According to r²SCAN, Ga8GeSi7O28 (space group P1, triclinic) has a crystallographic density Dx of 4.35 g/cc, a formation energy ΔEcp relative to the most competing phases of 37 meV per atom and an E_coh of 5.63 eV per atom. At the the study of adsorption in HSE06 (starting from r2SCAN+rVV10's structures) level, the (100) CsAlTe3 surface (space group P21/c, monoclinic) shows an Ead of H using HSE06 of 1.08 eV. At the r²SCAN level, SDU (Na2U2O7) (space group C2/m, monoclinic) shows an energy of the self-trapped electron level below the conduction band edge of 1.62 eV and an energy gain on self-trapping of an excess electron of 0.76 eV. According to r²SCAN, Sr3ZnSn2 (space group Pnma) has a minimum swap energy ΔE_swap over pairs of unlike atoms of 0.94 eV. According to r²SCAN, ErYAl (space group Pnma, orthorhombic) has a r.m.s. velocity on the Fermi surface of 2.92 10⁵ m/s. Measurements on AgAlSe2 (I-42d) find a band gap of 2.55 eV (chalcopyrite). According to HSE06, chalcopyrite silver aluminium selenide (space group I-42d, tetragonal) has a theoretical energy gap of 2.31 eV. According to r2SCAN+rVV10, La2BiTe (space group R-3m) has a bulk modulus K of 57 GPa. As measured, GeO2 (P42/mnm) has a formation enthalpy of -580.1 kJ/mol (298.15 K). At the LDA level, rutile germania shows a ΔEf of -2.02 eV per atom. According to r2SCAN+rVV10, CsGaS3 (space group P21/c, monoclinic) has a modulus of rigidity (G) of 8 GPa and an elastic modulus of 22 GPa. At the r²SCAN level, Zr7As4 (space group C2/m) shows a surface energy of the most stable facet and termination of 1.48 J m-2. At the an optimally tuned hybrid (PBE-based) level, Cu3TaTe4 (space group P-43m) shows a tuned SR EXX fraction of 25.8 % and a spatial spread of the Wannier orbital on which the hybrid functional is tuned of 3.33 Å². According to r²SCAN, L12 niobium trialuminide has a surface energy weighted by Wulff facet area fractions of 0.86 J m-2, a percentage of total facet area from the dominant form in the equilibrium morphology of 100 %, a flatness of the equilibrium crystal habit of 1, an elongation of the Wulff polyhedron of 1, an ECS sphericity of 0.85 and a formation energy at a particle size of 5 nm of -0.198 eV per atom.